Simulation summary

tetragonal Pt4Ni5 (No. 139), +1.6% (001) biaxial strain
functional: DFT-PBEsol
electronic density of states near the Fermi level (within about 0.2 eV): 1.683 states/eV per atom
spin polarisation near the Fermi level: -54.51 %
highest spin magnetic moment among all atomic sites: 0.768 μB
strain energy: 5.124 meV/atom
average in-plane stress (tensile positive): 4.123 GPa

trigonal Cu2AuTe6 (No. 162)
functional: DFT-HSE06
electronic density of states near the Fermi level (within about 0.2 eV): 0.422 states/eV per atom

tetragonal CoS (No. 87)
functional: DFT-PBEsol
electronic density of states near the Fermi level (within about 0.2 eV): 0.695 states/eV per atom

cubic Mg2In6N (No. 225)
functional: DFT-PBEsol
remark: doubtful
electronic density of states near the Fermi level (within about 0.2 eV): 0.328 states/eV per atom

orthorhombic Pt5Ag3 (No. 38)
functional: DFT-HSE06
electronic density of states near the Fermi level (within about 0.2 eV): 0.573 states/eV per atom

potarite (PdHg) (P4/mmm), +1.5% shear strain between [100] and [001]
functional: LDA (VWN)
electronic density of states near the Fermi level (within about 0.2 eV): 0.276 states/eV per atom
average electron speed at the Fermi level: 9.750 10⁵ m/s

tetragonal Hf5Ir4Co (No. 123)
functional: DFT-HSE06
remark: not the ground state
electronic density of states near the Fermi level (within about 0.2 eV): 0.465 states/eV per atom
spin polarisation near the Fermi level: 4.87 %
highest spin magnetic moment among all atomic sites: 1.892 μB

NbCo4Al5 (P4/mmm)
functional: OFR2
electronic density of states near the Fermi level (within about 0.2 eV): 0.502 states/eV per atom

Sc3TiSn2N2 (P3m1)
functional: vdW-DF3-opt2
electronic density of states near the Fermi level (within about 0.2 eV): 0.402 states/eV per atom

orthorhombic Ru3Co3Ni2 (No. 71), in the Fe3Co3Ni2 lattice
functional: DFT-r2SCAN
electronic density of states near the Fermi level (within about 0.2 eV): 0.993 states/eV per atom
spin polarisation near the Fermi level: 9.93 %
highest spin magnetic moment among all atomic sites: 2.123 μB

rhombohedral CoAg (No. 166), under an applied pressure of 6 GPa
functional: DFT-HSE06
electronic density of states near the Fermi level (within about 0.2 eV): 0.448 states/eV per atom
spin polarisation near the Fermi level: -53.07 %
highest spin magnetic moment among all atomic sites: 2.181 μB

Mg3Y4Ag (P4/mmm), -1.5% biaxial strain in the (110) plane, other dimensions held
functional: DFT-PBEsol
electronic density of states near the Fermi level (within about 0.2 eV): 1.028 states/eV per atom
strain energy: 4.624 meV/atom
average in-plane stress (tensile positive): -1.914 GPa

alpha-WB (I41/amd), +4.5% uniaxial strain along [100]
functional: WC
electronic density of states near the Fermi level (within about 0.2 eV): 0.315 states/eV per atom

Cd3SnSeTe3 (R3m), on the lattice of Mg3SnSeTe3
functional: DFT-PBEsol
electronic density of states near the Fermi level (within about 0.2 eV): 0.189 states/eV per atom

monoclinic HfSbS4 (No. 12)
functional: vdW-DF
electronic density of states near the Fermi level (within about 0.2 eV): 0.299 states/eV per atom

ZnFeIr2 (Fm-3m)
functional: DFT-PBEsol
electronic density of states near the Fermi level (within about 0.2 eV): 0.518 states/eV per atom
average electron speed at the Fermi level: 4.092 10⁵ m/s
spin polarisation near the Fermi level: 67.04 %
Voigt–Reuss–Hill shear modulus: 102.7 GPa
Young's modulus E in the Hill approximation: 272.0 GPa
c11: 335.4 GPa

SrRuO3 (Imma), -2% biaxial strain in the (010) plane
functional: DFT-r2SCAN
electronic density of states near the Fermi level (within about 0.2 eV): 0.245 states/eV per atom
spin polarisation near the Fermi level: -95.95 %
highest spin magnetic moment among all atomic sites: 1.421 μB
strain energy: 13.17 meV/atom
average in-plane stress (tensile positive): -8.767 GPa
expt.: unstrained SrRuO3 (Pnma): ordered moment 1.4 μB (for Ru, neutron powder diffraction)

tetragonal VRh2 (No. 139), in the CrRh2 lattice
functional: TM
electronic density of states near the Fermi level (within about 0.2 eV): 1.099 states/eV per atom
average electron speed at the Fermi level: 4.166 10⁵ m/s

rhombohedral CuInSn2O6 (No. 146), -2% uniaxial deformation along [11-20]
functional: DFT-r2SCAN
remark: doubtful: the average over energy may be far from the value at the Fermi level itself, and can even change the other way
electronic density of states near the Fermi level (within about 0.2 eV): 0.582 states/eV per atom

tetragonal SrCu4Ge3 (No. 123), in the SrAg4Ge3 lattice
functional: LAK
electronic density of states near the Fermi level (within about 0.2 eV): 0.445 states/eV per atom

orthorhombic ordered Hf0.5Zr1.5MoSi2 (No. 38), +1% (001) biaxial strain
functional: DFT-r2SCAN
electronic density of states near the Fermi level (within about 0.2 eV): 0.341 states/eV per atom
strain energy: 3.537 meV/atom
average in-plane stress (tensile positive): 3.259 GPa

trigonal NbNi2Pt3Al2 (No. 156)
functional: DFT-HSE06
electronic density of states near the Fermi level (within about 0.2 eV): 0.360 states/eV per atom

orthorhombic CsMg2Cu2As3 (No. 47), under an applied pressure of 1 GPa
functional: DFT-r2SCAN
electronic density of states near the Fermi level (within about 0.2 eV): 0.458 states/eV per atom

trigonal TiSnS2Se2 (No. 164)
functional: r2SCAN+rVV10
electronic density of states near the Fermi level (within about 0.2 eV): 0.094 states/eV per atom

hexagonal Hf2CAs (No. 194), -2% (0001) biaxial strain
functional: DFT-r2SCAN
electronic density of states near the Fermi level (within about 0.2 eV): 0.488 states/eV per atom
strain energy: 12.92 meV/atom
average in-plane stress (tensile positive): -6.295 GPa

MoNi3 (Pmmn)
functional: LDA (VWN)
electronic density of states near the Fermi level (within about 0.2 eV): 0.778 states/eV per atom

orthorhombic InAl2BP4 (No. 44)
functional: DFT-HSE06
electronic density of states near the Fermi level (within about 0.2 eV): 0.223 states/eV per atom

tetragonal Zr5Ru4In (No. 123), +2.4% uniaxial deformation along [100], cell otherwise fixed
functional: DFT-r2SCAN
remark: doubtful
electronic density of states near the Fermi level (within about 0.2 eV): 0.339 states/eV per atom

Sr2PtCd3Ga4 (P-4m2)
functional: DFT-HSE06
electronic density of states near the Fermi level (within about 0.2 eV): 0.383 states/eV per atom

cubic TaPtCoZn (No. 216)
functional: BLYP
remark: not the ground state
electronic density of states near the Fermi level (within about 0.2 eV): 0.837 states/eV per atom
average electron speed at the Fermi level: 2.566 10⁵ m/s
spin polarisation near the Fermi level: -18.20 %
highest spin magnetic moment among all atomic sites: 1.138 μB

rhombohedral AuGaSTe (No. 160)
functional: DFT (LDA)
electronic density of states near the Fermi level (within about 0.2 eV): 0.245 states/eV per atom
average electron speed at the Fermi level: 3.733 10⁵ m/s

HfZrSnTe6 (P3m1), +0.8% biaxial strain in the (11-20) plane
functional: DFT-HSE06
electronic density of states near the Fermi level (within about 0.2 eV): 0.112 states/eV per atom